formula; symmetry; case; method; result; experimental value
MgNiZr; No. 63; -; r2SCAN; "average Bader charge of Mg 0.55 e; average Bader charge of Zr 1.24 e; average Bader charge of Ni -1.78 e"; -
osmium oxypentafluoride; No. 62; -; r2SCAN+rVV10; "effective density of states in the valence band at 300 K 2.6e+21 cm⁻³; spacing between the uppermost valence band and the next one of like spin 0.00 eV; ΔE to VB top of opposite spin 2.04 eV"; -
C10H7BrClNO; P-1; -; r2SCAN+rVV10; "elastic modulus c45 1.1 GPa; elastic modulus c46 -3.1 GPa; elastic modulus c56 0.3 GPa"; -
GeRb2Se4Zn; No. 121; -; r2SCAN+rVV10; "rigidity modulus 16.5 GPa; modulus of elasticity 41.2 GPa; Poisson's coefficient ν 0.25; mass density 4.71 g/cm^3; bulk modulus (K) 26.9 GPa; elastic anisotropy index Aᵁ 0.78"; -
CoGe2MnSc; No. 119; -; r2SCAN; "m(Sc) -0.06 Bohr magnetons; m(Mn) 3.15 Bohr magnetons; m(Co) 1.06 Bohr magnetons; m(Ge) -0.06 Bohr magnetons"; -
Mn2TaTi; No. 123; -; r2SCAN; net magnetization 0.15 μ_B/atom; -
NaCSO3Cl3·H2O; No. 14; -; r2SCAN+rVV10; mean atomic volume 14.9 Å³/atom; volume = 15.99 Å³/atom (291 K, diffraction)
Au4Zn3Ga; I4/mmm; -; r2SCAN; "elastic modulus c11 172 GPa; elastic modulus c12 90.1 GPa; elastic modulus c13 125 GPa; elastic modulus c33 132 GPa; elastic modulus c44 34.9 GPa; elastic modulus c66 5.4 GPa"; -
uranium pentoxide; No. 15; -; HSE06; largest sphere-integrated U moment magnitude 0.86 Bohr magnetons; -
Mn5MoV4; No. 123; -; r2SCAN; "unscreened Drude plasma frequency ħω_p 4.21 eV; minimum principal-axis bare plasma energy ħω_p,min 3.66 eV; lowest plasmon energy 11.25 eV; solar absorptance αs (opaque) 44 %; visible light transmission (VLT) through a 10 nm film 24 %; width of the hyperbolic region 0.00 eV"; -
Sr2Ir3CuGe4; P-4m2; -; r2SCAN; "width of the hyperbolic region 0.00 eV; mean imaginary dielectric constant ε₂ due to interband transitions at wavelengths of 800 to 2500 nm 45"; -
LiNp3O12Rb2; No. 166; Mössbauer hyperfine parameters of 237Np; r2SCAN; "Np Mössbauer shift δ (w.r.t. NpAl2) -80 mm/s; e²qQ for Np 230.81 mm/s; electric field gradient Vzz at Np 118 ×10²¹ V/m²; η of the EFG at Np 0.19"; -